Calculated properties

GeSTh (P4/nmm, tetragonal); r2SCAN+rVV10; V/N 22.4 A^3/atom [experiment: GeSTh (I4/mmm): volume 22.18 Å³/atom (diffraction)]
H₄Lu₄N (R3̄m, rhombohedral); r2SCAN+rVV10; largest atomic magnetic moment 0.06 μ_B; net magnetization 0.06 T; abs(P(EF)) 13 %
DyPd2Pb (Fm-3m); r2SCAN (remark: 4f moments left out); net spin moment 0.00 μB/atom
ordered Cd₀.₇₅Zn₀.₂₅GeO₃ (I4₁/a, tetragonal); r2SCAN; VB1–VB2 splitting at the VBM 0.01 eV; smallest vertical gap to the next band up among states near the conduction band edge 2.67 eV; minimum splitting between the top two valence bands near the VBM 0.00 eV; magnitude of the exchange splitting of the conduction band edge 0.00 eV; energy separation between the VBM and the opposite-spin valence band edge 0.00 eV
YMg2 (I4/mmm); PBEsol; net spin moment 0.00 μB/atom
CaIn2N2 (P63/mmc); an optimally tuned hybrid with spin-orbit coupling; calculated bandgap energy 1.21 eV
Cl₅Cs₃Ge₂I₂ (I4/mmm, tetragonal); r2SCAN+rVV10; formation enthalpy -1.53 eV atom⁻¹
CNaS₂Zr₂ (P3̄m1, trigonal); phonons alone in PBEsol, at 300 K; electron λ_mfp(300 K) 8.6 nm
BaPb₄Tl₄ (I4/mmm, tetragonal); r2SCAN+rVV10; V/N 31.6 A^3/atom
C₃Hf₄N (Pm3̄m, cubic); r2SCAN; net spin moment 0.00 μB/atom
K2PdAs (Cmcm); PBEsol; crystal density 3.97 g/cm^3; density of states at the Fermi level 0.68 per eV per atom
Ge₂OsTh₂ (C2/m, monoclinic); r2SCAN; crystal density 11.47 g/cm^3; ΔE vs. competing phases 39 meV per atom; cohesive energy per atom 6.24 eV atom⁻¹; density of states at the Fermi level 0.36 per eV per atom
NiTe₆Y₂ (Amm2, orthorhombic); PBEsol; V/N 26.5 A^3/atom
In₂SSe₂ (Cc, monoclinic); HSE06; calculated minimum direct band gap 1.94 eV
Br₄GeNa₂ (Fmm2, orthorhombic); r2SCAN+rVV10, for one domain at 0 K; magnitude of the longitudinal piezoelectric coefficient d33 along c 6.2 pC/N
rocksalt MgTe; HSE06; V/N 26.1 A^3/atom [experiment: MgTe (P63mc): volume 33.00 Å³/atom (diffraction)]
AuInPd₂ (I4/mmm, tetragonal); phonons alone in PBEsol, at 300 K; electron λ_mfp(300 K) 22.8 nm
cubic perovskite F₃KZn; the Bethe-Salpeter equation (on r2SCAN's bands); Eb^BSE (lowest singlet exciton) 1.859 eV; energy spacing from the lowest singlet exciton (S1) to the first nondark one 215 meV; E(S1) − E(T1) 630.5 meV
CrS₄SnTl (P2/m, monoclinic); r2SCAN+rVV10; net spin moment 0.00 μB/atom
zincblende ILi (F4̄3m, cubic); r2SCAN+rVV10; crystal density 3.46 g/cm^3; ΔE vs. competing phases -936 meV per atom; cohesive energy per atom 2.90 eV atom⁻¹ [experiment: ILi (B1, Fm-3m): density 4.06 g/cm³; ILi (Fm-3m): cohesive energy 544 kJ/mol, or 2.82 eV per atom (sum over several changes of state)]
NTlZr₂ MAX phase; r2SCAN; net spin moment 0.00 μB/atom
Hg₂K (Imma, orthorhombic); anisotropic Eliashberg theory in PBEsol; superconducting transition temperature from anisotropic Eliashberg theory 2.2 K [experiment: superconducting temperature 1.2 K]
RhSbSr (P6̄m2, hexagonal); LDA; V/N 25.0 A^3/atom
Ca₂LiO₄Sc (C2, monoclinic); r2SCAN; net spin moment 0.00 μB/atom